Simulation summary

Ti$_{2}$Nb$_{2}$CN$_{3}$ (P4/mmm)
functional: MACE-MPA-0 (machine-learned potential)
bulk modulus: 279 GPa

SrNiGe2 (Cmcm), (001) surface, 4.2 Å film
functional: PBEsol
calculated band gap: 0.00 eV

In5P2As3 (Cm)
functional: HSE06
calculated widest gap near the Fermi level: 0.730 eV
calculated gap between filled and empty levels: 0.730 eV
measured: In5P2As3 (alloy, F-43m): band gap 0.79 eV (film, 77 K, photoluminescence)

InGa4Te7 (Pmn21), Cd substituting for Ga (site 2 of 2), 1 in 8
functional: r2SCAN
net spin moment of the cell: 1 μB
largest spin moment on one atom: 0.227 μB